Simulation summary

1. tetragonal Ga3Co4Ti in I4/mmm, No. 139: DFT (r2SCAN) V/N 12.0 Å3/atom
2. orthorhombic Cu4Y3Si4 in Immm, No. 71: DFT (r2SCAN) V/N 16.7 Å3/atom
3. rhombohedral Y2Te3 in R-3m, No. 166: r2SCAN+D4 V/N 35.0 Å3/atom
4. chalcopyrite-type SnZnP2: DFT (r2SCAN) V/N 22.6 Å3/atom
5. rhombohedral ScNi2SbO6 in R3, No. 146: DFT (r2SCAN) V/N 10.8 Å3/atom
6. monoclinic Cu2Mg3As3O12 in C2/c, No. 15: r2SCAN+rVV10 V/N 11.7 Å3/atom
7. orthorhombic GaY3O6 in Cmc21, No. 36: DFT (r2SCAN) V/N 13.3 Å3/atom
8. Sc3PbN in Pm-3m: DFT (r2SCAN) V/N 17.9 Å3/atom
9. cubic Fe3Si in Fm-3m, No. 225: DFT (r2SCAN) V/N 11.1 Å3/atom; vs lab value: volume 11.34 Å³/atom (diffraction)
10. orthorhombic AlLa3O6 in Cmc21, No. 36: DFT (r2SCAN) V/N 15.6 Å3/atom
11. hexagonal ordered Hf0.5Zr0.5 in P-6m2, No. 187: DFT (r2SCAN) V/N 22.9 Å3/atom
12. cubic TlZnZr6 in Pm-3, No. 200: DFT (r2SCAN) V/N 21.6 Å3/atom
13. monoclinic TaTi2C2 in C2/c, No. 15: DFT (r2SCAN) V/N 12.5 Å3/atom
14. Hf4Pd in I4/mmm: DFT (r2SCAN) V/N 20.7 Å3/atom
15. hexagonal Nb2CP in P63/mmc, No. 194: DFT (PBEsol) V/N 13.3 Å3/atom
16. hexagonal MnHfGe in P-62m, No. 189: DFT (r2SCAN) V/N 16.6 Å3/atom
17. tetragonal Cr2TbSi2C in P4/mmm, No. 123: DFT (r2SCAN) V/N 13.9 Å3/atom
18. FeNbSb half-Heusler: DFT (r2SCAN) V/N 17.3 Å3/atom
19. tetragonal Tl2Sc4O in I4/mmm, No. 139: DFT (r2SCAN) V/N 20.3 Å3/atom
20. rhombohedral Cd3Na2F8 in R-3m, No. 166: DFT (r2SCAN) V/N 15.8 Å3/atom
21. monoclinic ordered CdGeAs0.5P1.5 in C2, No. 5: DFT (r2SCAN) V/N 23.1 Å3/atom
22. monoclinic Hf5ScN6 in C2/m, No. 12: DFT (r2SCAN) V/N 11.5 Å3/atom
23. tetragonal Zn4CaLi2 in I4/mmm, No. 139: DFT (r2SCAN) V/N 17.1 Å3/atom
24. rhombohedral Al2Zn3 in R-3m, No. 166: DFT (r2SCAN) V/N 15.1 Å3/atom
25. Co in Fm-3m: DFT (r2SCAN) V/N 10.8 Å3/atom; vs lab value: volume 11.13 Å³/atom (diffraction)
26. rhombohedral SnLiS2 in R-3m, No. 166: DFT (r2SCAN) V/N 19.4 Å3/atom
27. rhombohedral HfRb2Te3O12 in R-3m, No. 166: DFT (r2SCAN) V/N 15.1 Å3/atom
28. rhombohedral Ti5CN4 in R-3m, No. 166: DFT (r2SCAN) V/N 9.6 Å3/atom
29. tetragonal Rh4Co4Si in I4/mmm, No. 139: DFT (r2SCAN) V/N 12.5 Å3/atom
30. orthorhombic TiSrSi2O7 in Cmcm, No. 63: DFT (r2SCAN) V/N 12.5 Å3/atom
31. hexagonal Tl3Rh2Pr3 in P-62m, No. 189: DFT (r2SCAN) V/N 25.4 Å3/atom
32. AlSiCN in P3m1: DFT (r2SCAN) V/N 10.6 Å3/atom